DFT results

TiW2CN2 (space group Amm2) by PET-OMat-S (machine-learned potential) -> shear modulus (Hill average) 192.7 GPa, Young's modulus (Hill average) 481.3 GPa, Poisson's ratio (Hill average) 0.249, longitudinal speed of sound in a polycrystal 6.861 km/s, transverse speed of sound in a polycrystal 3.967 km/s, elastic Debye temperature 602.6 K
CdHgSe2 (space group P3m1), (11-20) biaxial strain, ε∥ = -4.5%, ε⊥ = 0 by PBE (remark: doubtful: the gap is so narrow that the bands may be crossed or inverted) -> calculated band gap 0.1 eV
Ni2AsSb (space group Cm) by PBEsol -> mean distance from the Ni site to its first shell of neighbours 2.539 Å
Ba2OsInO6 (space group Fm-3m) by PBEsol (remark: not the ground state) -> formation energy -2.0 eV/atom
SnW2S3Se3, sheet by HSE06 (remark: doubtful: this k-mesh is coarse for a metal) -> work function 5.8 eV
VHfZrNbO8 (space group I-4), at a pressure of 6 GPa by LDA -> largest spin moment on one atom 1.564 μB
Ge5S4Se6 (space group P-3m1), +1.2% equibiaxial strain in (0001) by vdW-DF-C09 -> density of states within about 0.4 eV of the Fermi level 0.271 states/eV per atom, energy relative to the unstrained cell 2.132 meV/atom, mean in-plane stress, positive in tension 1.223 GPa
NaCl-type SnSb, ε = +1% along [001], all other strain components zero by r2SCAN -> density of states within about 0.2 eV of the Fermi level 0.397 states/eV per atom, mean Fermi velocity 14.25 10⁵ m/s, energy relative to the unstrained cell 1.056 meV/atom, uniaxial stress, positive in tension 1.235 GPa
CoNi4Si10 (space group I4/m), at a pressure of 10 GPa by PBEsol -> density of states within about 0.4 eV of the Fermi level 0.203 states/eV per atom
GeO2 (space group P63/mmc) by HSE06 -> calculated smallest direct gap 4.490 eV; vs measured: GeO2 (rutile, P42/mnm): optical gap 5.35 eV (direct-allowed transition)
Ga5AlN6 (space group P3m1), -1.2% equibiaxial strain in (0001) by MACE-MPA-0 (machine-learned potential) -> volume 11 Å³/atom
Si3CO8 (space group C2/m) by optB86b-vdW -> mean electron effective mass 1.92 m_e
MnGaGe (space group P4/nmm), +1% biaxial strain in the (100) plane, other dimensions held by LDA -> net magnetic moment 0.8 μB/atom; vs measured: unstrained MnGaGe (P4/nmm): saturation moment per atom 0.5533 μB (4.2 K, saturation magnetization)
Pa3Sb4 (space group I-43d), +1% uniaxial strain parallel to [110] by r2SCAN -> volume 27 Å³/atom
NiAsO3 (space group R3c) by MS2 (remark: not the ground state) -> density of states within about 0.4 eV of the Fermi level 0.211 states/eV per atom, spin polarisation near the Fermi level 6.00 %, largest spin moment on one atom 1.669 μB
NaNbO3 (space group Pm-3m) by HSE06@PBE -> calculated smallest direct gap 4.310 eV; vs measured: NaNbO3 (Pbcm): smallest direct gap 4.45 eV (295 K, spectroscopic ellipsometry)